PET-OMat-S (machine-learned potential) run on tetragonal TiNiSi2 (space group P4/mmm) finished: formation energy from the elements = -0.50 eV atom⁻¹
SevenNet-l3i5 (machine-learned potential) run on As2Se3, 2D sheet finished: formation energy from the elements = -0.11 eV atom⁻¹
PBE+U run on NaNiF3 (space group Pnma) finished: formation energy from the elements = -2.63 eV atom⁻¹
DFT (PBEsol) run on AgAlS2 (space group Pm) finished: formation energy from the elements = -0.33 eV atom⁻¹
DFT (PBE) run on rhombohedral Mg2SnSiO6 (space group R3) finished: formation energy from the elements = -2.24 eV atom⁻¹
DFT (LDA) run on thiospinel NiCo2S4 (remark: doubtful: it includes the strain energy of another functional's geometry) finished: formation energy from the elements = -0.73 eV atom⁻¹
DFT (PBEsol) run on hexagonal CeZn5 (space group P6/mmm) finished: formation energy from the elements = -0.24 eV atom⁻¹
DFT (PBEsol) run on orthorhombic Fe5Pt3 (space group Cmmm) (remark: doubtful: it includes the strain energy of another functional's geometry) finished: formation energy from the elements = -0.14 eV atom⁻¹
MACE-MPA-0 (machine-learned potential) run on monoclinic TiNiTe4 (space group P2/m) finished: formation energy from the elements = -0.40 eV atom⁻¹
PET-OMat-S (machine-learned potential) run on β-tin-type InSb finished: formation energy from the elements = -0.01 eV atom⁻¹; vs observed: InSb (F-43m): formation enthalpy = -30.5 kJ/mol
MACE-MPA-0 (machine-learned potential) run on monoclinic Re2Mo2SeTe7 (space group Pm) (remark: doubtful: it includes the strain energy of another functional's geometry) finished: formation energy from the elements = -0.18 eV atom⁻¹
DFT (r2SCAN) run on KRbCu2O3 (space group R-3m) finished: formation energy from the elements = -0.84 eV atom⁻¹
PET-MAD-S 1.6 (machine-learned potential) run on cubic LaPd3Se4 (space group Pm-3n) finished: formation energy from the elements = -0.99 eV atom⁻¹
RPBE run on orthorhombic Mg2ZrTiO6 (space group Amm2) finished: formation energy from the elements = -2.70 eV atom⁻¹
DFT (PBE) run on tetragonal MnFe3 (space group P4/mmm) finished: formation energy from the elements = 0.04 eV atom⁻¹
MACE-MPA-0 (machine-learned potential) run on orthorhombic SrCaO2 (space group Pnma) finished: formation energy from the elements = -2.88 eV atom⁻¹